DFT results

[PBE] rocksalt SrSe: theoretical minimum direct band gap = 2.845 eV [experimental value: smallest direct gap 4.47 eV (NaCl structure, 2 K, at X)]
[HSE06@PBE] GaAlInB5N8 (Pm, no. 6), -0.75% biaxial strain parallel to (001): theoretical minimum direct band gap = 3.950 eV
[HSE03] ScInGaN3 (P3m1): theoretical minimum direct band gap = 1.723 eV
[PBEsol] SiP, 2D form, at the lattice parameters of GeP: theoretical minimum direct band gap = 1.495 eV
[PBEsol] ordered GaP0.5As0.5 (Pmn2_1, no. 31), +1% biaxial strain parallel to (001): theoretical minimum direct band gap = 0.948 eV [experimental value: GaP0.5As0.5 (alloy, F-43m): smallest direct gap 2.04 eV (polycrystal, 1e+17 carriers per cm³, 300 K, electroreflectance)]
[HSE06@PBE] tetragonal HfO2, -1% biaxial strain parallel to (001): theoretical minimum direct band gap = 6.561 eV [experimental value: unstrained HfO2 (monoclinic, P21/c): smallest direct gap 5.61 eV (powder, 300 K, diffuse reflectance)]
[HSE06@PBE] GaN, under +5.4% shear between [0001] and [11-20]: theoretical minimum direct band gap = 2.762 eV [experimental value: unstrained GaN (wurtzite, P63mc): band gap 3.42 eV (300 K)]
[revPBE] ordered Hf0.5Ti0.5O2 (Pc, no. 7), +1% biaxial strain parallel to (001): theoretical minimum direct band gap = 2.897 eV
[PBE] ordered W0.75Mo0.25S1.75Te0.25, 2D form: theoretical minimum direct band gap = 1.627 eV
[PBE] KScHf2O6 (Amm2), at 15 GPa: theoretical minimum direct band gap = 3.829 eV
[HSE06@PBE] NaMgHBr2 (Pmmm, no. 47), pressurized to 0.5 GPa: theoretical minimum direct band gap = 5.111 eV
[HSE06@PBE] high-temperature clinoenstatite (MgSiO3) (C2/c, no. 15), -0.5% biaxial strain parallel to (010): theoretical minimum direct band gap = 6.578 eV [experimental value: unstrained MgSiO3 (enstatite, Pbca): band gap 8.8 eV (300 K, normal-incidence specular reflectance)]
[PBE0@PBE] γ-P3N5, +1.2% biaxial strain parallel to (001): theoretical minimum direct band gap = 5.255 eV
[HSE06] Sc2BiAlO6 (R3, no. 146): theoretical minimum direct band gap = 3.840 eV
[r2SCAN] NaPO3 (R-3c, no. 167), under biaxial strain of +3% in the (0001) plane, other dimensions fixed: theoretical minimum direct band gap = 4.327 eV
[HSE06@PBE] ordered K0.8Na0.2Cl (C2/m, no. 12), +2% biaxial strain parallel to (001): theoretical minimum direct band gap = 6.157 eV